DFT results

Calculations on C2H4N2S2 (space group P2_1/c, #14) with r²SCAN+D3(BJ) yield an electron effective mass of 1.20 m_e. With MS2, we obtain for HfTa2VO8 (space group C222, #21) a magnetic moment of 0.23 μB/atom. With SevenNet-l3i5 (machine-learned potential), we obtain for MgCu5S5Se (space group P3m1, #156) an elastic constant C44 of 13.96 GPa, a Poisson's ratio (Hill average) of 0.404, a longitudinal speed of sound in a polycrystal of 4.947 km/s, a transverse speed of sound in a polycrystal of 1.984 km/s and an elastic Debye temperature of 251.6 K. With HSE06+D3, we obtain for C5H8Se3 (space group C2/c, #15) a volume of 13.5 Å³/atom. With r2SCAN meta-GGA, we obtain for CoSnAl2 (space group Cmcm, #63) (on the lattice of CoGaAl2) an elastic Debye temperature of 418.3 K. With HSE06 hybrid DFT, we obtain for MnPd2In (space group Fm-3m, #225) (+2% biaxial strain in the (001) plane) a density of states within about 0.2 eV of the Fermi level of 0.347 states/eV per atom, a spin polarisation near the Fermi level of -18.73 % and a largest spin moment on one atom of 4.483 μB. In the lab, unstrained MnPd2In (Fm-3m) shows an ordered moment of 4.3 μB (powder, for Mn, neutron diffraction). Calculations on NbMn2Te6 (space group C2/m, #12) (-1.6% biaxial strain in the (010) plane) with PBEsol+DMFT yield a largest lasting moment of a d shell in the paramagnet of 2.678 μB and a largest instantaneous moment of a d shell of 3.044 μB. With HSE03, we obtain for V3Co (space group Pm-3n) (+3% uniaxial strain along [110]) an energy relative to the unstrained cell of 9.457 meV/atom and a uniaxial stress, positive in tension of 8.363 GPa. Calculations on Hg3SnPb2As3Sb3 (space group Cm, #8) with r2SCAN meta-GGA yield a formation energy of 0.05 eV/atom. Calculations on TaW7 (space group C2/m, #12) with GFN1-xTB (tight binding) yield a volume of 16.6 Å³/atom. Calculations on Sr2GaSiP (space group P21/m) with PET-OMat-S (machine-learned potential) yield a formation energy of -0.64 eV/atom. With PET-MAD-S 1.6+D3(BJ) (machine-learned potential), we obtain for C6H3F3 (space group C2/c, #15) (at 3 GPa) a volume of 9.1 Å³/atom. Experimentally, C6H3F3 (C2/c) at ambient pressure has a volume of 11.65 Å³/atom (233 K, diffraction).